Benchmark for BaAg2MnV2O8 (P-3)

Volume. Calculations give 13.57 Å³/atom with r2SCAN+rVV10, 13.56 Å³/atom with HSE06+D3 and 13.92 Å³/atom with r2SCAN+U. Experiment gives 13.95 Å³/atom (diffraction).